First-principles data

Crystal; Space group; Case; Theory; Computed energy band gap [eV]; measured
magnesium oxide MgO; -; under 9 GPa; r2SCAN; 6.23; MgO (Fm-3m) at ambient pressure: band gap = 7.8 eV
trigonal tin nitride Sn3N4; P31c; -; PBE0; 1.99; Sn3N4 (γ, spinel, Fd-3m): band gap = 1.55 eV
corundum-type Ga2O3; -; uniaxial [0001] strain of +2%; HSE06@PBE; 4.28; unstrained Ga2O3 (α, corundum, R-3c): band gap = 5.1 eV
orthorhombic AgAl intermetallic; Pmmn; -1.2% biaxial strain parallel to (010); PBE; 0.00; -
orthorhombic ordered AlP0.5As0.5; Pmn2_1; +0.8% biaxial strain parallel to (001); GW (G0W0 from PBE); 2.39; -
Mn2NCl; P3m1; spins alternating (11-20) planes; PBEsol; 0.00; -
cubic perovskite SrSnO3; -; -; GW (G0W0 from PBE); 2.49; SrSnO3 (Pnma): optical gap = 3.88 eV (298 K, direct allowed transition, undoped, UV-visible absorption)
HfSSe; P21/m; -; r²SCAN+rVV10; 1.03; -
tetragonal ordered Hf0.2Ti0.8N; I4/m; -2.4% [100] uniaxial strain, lateral dimensions fixed; PBEsol; 0.00; -
rhombohedral lanthanum copper tin oxide La2CuSnO6; R-3; -; PBE; 0.00; -
HgZnS2; P3m1; -; HSE06@PBE; 1.45; -
tetragonal barium tin titanium oxide Ba2SnTiO6; P4/mmm; at the lattice parameters of Pb2SnTiO6; revPBE; 1.87; -
orthorhombic ordered Hf0.5Ti0.5NbN2; Pmm2; -; AM05; 0.00; -
orthorhombic TiPN3; Amm2; -; PBE; 0.62; -
monoclinic SiSe2; C2; -1% biaxial strain parallel to (001); PBEsol; 1.44; unstrained SiSe2 (phase not stated): band gap = 2.4 eV
K5LiSe3; P-62m; at 1 GPa; r²SCANh; 2.39; -